Simulation summary

When rock-salt scandium mononitride is calculated with DFT (PBEsol), the volume is 11.1 Å³ per atom. In the lab, it shows a volume of 11.46 Å³/atom (diffraction).

When Hf2S3Se (R3m) is calculated with r2SCAN+D3(BJ), the volume is 22.8 Å³ per atom.

When Sn3PbTe4 (Pm-3m) (at 1.5 GPa) is calculated with DFT (PBEsol), the volume is 30.7 Å³ per atom.

When HfFeSi (P4/nmm) is calculated with GAM (remark: doubtful: it relaxed to a cell whose proportions differ from the given one's by over 8%), the bulk modulus is 205 GPa.

When Cd5Pb3S7Te (Cm) is calculated with GLLB-SC, the electron effective mass is 0.58 electron masses.

We ran OFR2 on MoPd (Pm-3m) and found that its volume is 15.2 Å³ per atom.

We ran MACE-MPA-0 (machine-learned potential) on Cd4MgO5 (I4/m) and found that its lowest optical phonon at the zone centre (negative if imaginary) is 81.44 cm⁻¹.

We ran DFT (PBEsol) on UCo4Al (F-43m) and found that its volume is 12.6 Å³ per atom.

When NiNb2Se6 (C2/m) is calculated with r2SCAN+rVV10, the volume is 21.8 Å³ per atom.

When Co2NiSn (P4/mmm) (fixed Co2NiGa cell) is calculated with DFT (r2SCAN) (remark: without LO-TO splitting), the highest zone-center phonon is 332 cm⁻¹.

When PbN3I (P21/m) is calculated with PET-OMAD-S (machine-learned potential) (remark: without LO-TO splitting), the highest zone-center phonon is 2092 cm⁻¹.

When TaV2MoO6 (R3) ((0001) biaxial strain, ε = +1.6%) is calculated with DFT (PBEsol) (remark: doubtful), the volume is 10.4 Å³ per atom.